DFT results

Within r2SCAN+rVV10, GdI3 in C2/m is found to have a volume of 43.4 Å³ per atom.
Within r²SCAN, HoCoC2 in Amm2 is found to have a volume of 11.7 Å³ per atom.
Within r²SCAN, Cu6AuZn2 in C2/m is found to have a volume of 12.6 Å³ per atom.
SrCaGa2Sn2 in P6_3/mmc was studied in r²SCAN, where its volume equals 27.1 Å³ per atom.
Within r²SCAN, Y3AuC in Pnma is found to have a volume of 22.8 Å³ per atom.
Within r²SCAN, Mn21Ru2C6 in Fm-3m is found to have a volume of 11.1 Å³ per atom.
ZrP5 in P2_1/m was studied in r²SCAN, where its volume equals 18.1 Å³ per atom.
Fr3BiO4 in P-1 was studied in r2SCAN+rVV10, where its volume equals 25.0 Å³ per atom.
Within r2SCAN+rVV10, NdPSe4 in P-1 is found to have a volume of 28.1 Å³ per atom.
Within r²SCAN, Zr2TiNiPd3As4 in Pm is found to have a volume of 17.1 Å³ per atom.
Within r2SCAN+rVV10, C12H22IPSi in P2_1 is found to have a volume of 10.2 Å³ per atom.
Within r²SCAN, Ca4Ag2Ga in R-3m is found to have a volume of 28.0 Å³ per atom.
CrNi3Sb4 in P-3m1 was studied in r²SCAN, where its volume equals 18.1 Å³ per atom.
When HgSO4 (Pmn21) is measured, the volume is 12.59 Å³/atom (diffraction). Within r²SCAN, HgSO4 in Pmn2_1 is found to have a volume of 12.8 Å³ per atom.
La2Mo2C3 in P21/c was studied in r²SCAN, where its volume equals 16.4 Å³ per atom.
Within r²SCAN, Zr5Ge3 in I4/mcm is found to have a volume of 19.8 Å³ per atom.